* orthorhombic La4O4S3 (Amm2, orthorhombic): r2SCAN mass per unit volume 5.38 g/cm^3, E_compound − E_competing phases 1 meV atom⁻¹, cohesive energy per atom 6.41 eV atom⁻¹
* rhombohedral Sc2SbTe (R-3m, rhombohedral): r2SCAN, for the best-conducting or the mean polarisation (remark: above a zero of ε1 at 1.06 eV that is too damped to count) energy ħω_pl of the lowest plasma resonance (highest-conductivity or mean polarisation) 16.05 eV
* triclinic SiTeS (P-1, triclinic), (10-1)-oriented surface: r2SCAN E_surf 0.04 J m-2
* hexagonal Sr2Au6Ge3 (P-62m, hexagonal), (30-31)-oriented surface: r2SCAN E_surf 0.81 J m-2
* trigonal ordered ZnSe0.5S0.5 (P3m1, trigonal), temperature: 300: Boltzmann equation in the hybrid HSE06 average κ_L at 300 K (HSE06, BTE) 16.82 W m⁻¹ K⁻¹, lowest directional lattice thermal conductivity at 300 K from the Boltzmann transport equation with HSE06 16.56 W m⁻¹ K⁻¹, max-to-min anisotropy ratio of the phonon thermal conductivity at 300 K from HSE06 BTE calculations 1.02, HSE06-BTE average phonon linewidth normalized by frequency at 300 K 1.63 %, fractional contribution of the wave-like channel to κ_ph at T = 300 K (BTE, HSE06 force constants) 0.42 %
* orthorhombic Sc4AsS2 (Cmcm, orthorhombic): r2SCAN, for the best-conducting or the mean polarisation (remark: above a zero of ε1 at 0.25 eV that is too damped to count) energy ħω_pl of the lowest plasma resonance (highest-conductivity or mean polarisation) 18.30 eV
* orthorhombic ScAsS (Pnma, orthorhombic), temperature: 300: r2SCAN fractional four-phonon contribution to the inverse lifetime of heat-carrying phonons at 300 K from Boltzmann transport theory at the r2SCAN level 13.8 %, κ-weighted median phonon MFP (r2SCAN, BTE, 300 K) 15.2 nm
* Ca4Sb2Te (I-42d): r2SCAN lattice contribution to the thermal conductivity at 300 K, maximized over direction (Boltzmann equation, r2SCAN functional) 1.68 W m⁻¹ K⁻¹
* trigonal NaSrLaF6 (P3, trigonal): r2SCAN-L sensitivity of ¹⁹F chemical shielding to volume expansion 0.98 ppm per %, Ω_max(¹⁹F) 189 ppm
* D019 Fe3Ge (P63/mmc, hexagonal), (0001)-oriented surface: r2SCAN vacuum work function 4.70 eV
* monoclinic Cu2MgSiTeSe3 (Cm, monoclinic): time-dependent r2SCAN main peak position of the TDDFT energy-loss function 16.8 eV
* Dy2TeSe2 (Pnma): HSE06 (remark: 4f levels left out) computed VBM–CBM gap 0.88 eV
* monoclinic Cu2CdSnTe3S (Cm, monoclinic): HSE06 computed direct band gap 0.73 eV
* rhombohedral HfNbC2 (R-3m, rhombohedral): r2SCAN mass per unit volume 10.38 g/cm^3, E_compound − E_competing phases -5 meV atom⁻¹, cohesive energy per atom 7.90 eV atom⁻¹, electronic DOS g(E_F) 0.31 per eV per atom
* rhombohedral Ga3VO7 (R3m, rhombohedral): an optimally tuned hybrid (PBE-based) short-range HFX fraction α_SR (tuned) 26.4 %, spatial spread of the Wannier orbital on which the hybrid functional is tuned 0.94 Å²
* cubic ZrCu2Zn (Fm-3m, cubic): r2SCAN phonon-limited resistivity at 300 K along the most conductive direction (r2SCAN, with any spin-orbit correction) 20.60 micro-ohm cm
* tetragonal InSn3Te4 (P4/mmm, tetragonal): G0W0@r2SCAN G0W0 band narrowing at the Fermi level (r2SCAN starting point) -3 %, occupied band width W_occ (G0W0 starting from r²SCAN) 8.34 eV, quasiparticle renormalization factor Z at E_F from G₀W₀ on top of r²SCAN 0.731
* monoclinic LiTa3O8 (P21/c, monoclinic), (102)-oriented surface: r2SCAN E_surf 1.14 J m-2
* trigonal InGeTe3 (P-31m, trigonal): HSE06 with spin-orbit coupling where it matters, over all directions average electron effective mass 0.25 m0
* tetragonal MgBeSn2P4 (I-4, tetragonal): AMSET without the carriers' screening of phonons (r2SCAN's bands fitted to HSE06's, with spin-orbit coupling) Seebeck coefficient calculated with AMSET at 900 K and an electron concentration of 10¹⁹ cm⁻³ -483 μV/K, electron POP scattering rate at 900 K (undoped crystal) 79.7 per ps, polar optical phonon (POP) fraction of intrinsic electron scattering at 900 K 87 %, electrical conductivity at an electron concentration of 10¹⁹ cm⁻³ and 900 K (AMSET) 49 S/cm
* hexagonal ScZr (P-6m2, hexagonal): r2SCAN intermediate-to-maximum principal plasma frequency ratio 1, flat-surface absorptance averaged over the solar spectrum 42 %, T_vis (daylight, 10 nm thick film) 21 %, localised surface plasmon Q factor (−ε_1/ε_2) for 633 nm light 0.05, optical reflectance for 633 nm light 61 %, difference in %R between polarizations (λ = 633 nm) 9 points
* trigonal ordered Ge0.5Si0.5O2 (P3121, trigonal): Meep, on r2SCAN with the gap of HSE06 wire-grid polarisation extinction ratio for 193 nm light 0.0 dB, WGP transmission T (λ = 193 nm) 97 %
* hexagonal Hf5Sn4 (P63/mcm, hexagonal): r2SCAN intermediate-to-maximum principal plasma frequency ratio 0.62, flat-surface absorptance averaged over the solar spectrum 47 %, localised surface plasmon Q factor (−ε_1/ε_2) for 1550 nm light 0.00, optical reflectance for 1550 nm light 59 %, difference in %R between polarizations (λ = 1550 nm) 9 points
* monoclinic ordered CuInTe0.5S1.5 (C2, monoclinic): r2SCAN cell volume per atom 23.2 Å^3/atom
* orthorhombic Co3Sn2 (Pnma, orthorhombic): r2SCAN mass per unit volume 9.00 g/cm^3, E_compound − E_competing phases 96 meV atom⁻¹, cohesive energy per atom 4.04 eV atom⁻¹, electronic DOS g(E_F) 0.63 per eV per atom
* orthorhombic Sc4ON3 (Cmmm, orthorhombic): r2SCAN cell volume per atom 11.2 Å^3/atom
* WRu2 (Cmcm): r2SCAN, intrinsic part, bands filled at 300 K r²SCAN intrinsic SHC for a spin current polarized along its flow direction 274 ħ/e S/cm, spin Hall conductivity σ_SH from the r2SCAN meta-GGA -167 ħ/e S/cm
* cubic Zr3Al2O (P4132, cubic), (111)-oriented surface: r2SCAN E_surf 1.86 J m-2
* Li2Ca2Cu15 (R-3m): r2SCAN, for the best-conducting or the mean polarisation energy ħω_pl of the lowest plasma resonance (highest-conductivity or mean polarisation) 7.68 eV
* orthorhombic ZrTa2C2 (Immm, orthorhombic): r2SCAN K_0 218 GPa
* cubic MgSc2O4 (Fd-3m, cubic): Boltzmann equation in the hybrid HSE06 fractional contribution of the wave-like channel to κ_ph at T = 300 K (BTE, HSE06 force constants) 2.93 %, max-to-min anisotropy ratio of the phonon thermal conductivity at 300 K from HSE06 BTE calculations 1.00, HSE06 lattice thermal conductivity along the least conductive direction at 300 K 23.16 W m⁻¹ K⁻¹, HSE06-BTE average phonon linewidth normalized by frequency at 300 K 1.10 %, average κ_L at 300 K (HSE06, BTE) 23.16 W m⁻¹ K⁻¹
* K3AuO (Pm-3m): r2SCAN cell volume per atom 28.5 Å^3/atom; vs measured: volume = 28.78 Å³/atom (diffraction)